Simulation summary

Q: What does PBEsol give for Ta2Ni12Si7 [P-3]?
A: The volume is 11.8 Å³ per atom.

Task: estimate the PBEsol result for monoclinic BiSnSc₄Te₂ [#10].
Answer: volume 25.0 Å³ per atom

Q: What does r2SCAN+rVV10 give for CO2 [P42/mnm] (at 4 GPa)?
A: The volume is 11.0 Å³ per atom.
Experiment gives CO2 (Pa-3) at ambient pressure a volume of 14.82 Å³/atom (150 K, diffraction).

Task: estimate the SevenNet-0 (machine-learned potential) result for orthorhombic Pb₂MgSeTe₂ [#71].
Answer: lowest optical phonon at the zone centre (negative if imaginary) -121.4 cm⁻¹

Task: estimate the HSEsol result for trigonal Co₂Cu₂In₃Sb₃ [#156].
Answer: computed band gap 0.00 eV

Task: estimate the PBEsol result for hexagonal FeTa₆P₂ [#189].
Answer: density of states within about 0.2 eV of the Fermi level 0.702 states/eV per atom

Q: What does PET-MAD-S 1.6 (machine-learned potential) give for BaSrCd2Zn2N4 [Amm2]?
A: The shear modulus (Hill average) is 23.83 GPa, the Young's modulus (Hill average) is 64.60 GPa, the Poisson's ratio (Hill average) is 0.355, the longitudinal speed of sound in a polycrystal is 4.218 km/s, the transverse speed of sound in a polycrystal is 1.997 km/s and the elastic Debye temperature is 256.8 K.

Q: What does PBEsol give for tetragonal ZrSc₄N₅ [#87]?
A: The formation energy is -2.09 eV per atom.

Q: What does LDA give for triclinic Ga₂InAlPSb₃ [#1] (P1 order with 50% unlike pairs)?
A: The volume is 27.2 Å³ per atom.

Q: What does PBEsol give for tetragonal ZrTi₄C₄ [#87]?
A: The computed band gap is 0.00 eV.

Q: What does PET-MAD-S 1.6 (machine-learned potential) give for Mg2TiAu2Ga2 [R-3m] (remark: without LO-TO splitting)?
A: The highest zone-center phonon is 287 cm⁻¹.

Task: estimate the SevenNet-0 (machine-learned potential) result for tetragonal ScTa₂Mg₂ [#139].
Answer: formation energy 0.23 eV per atom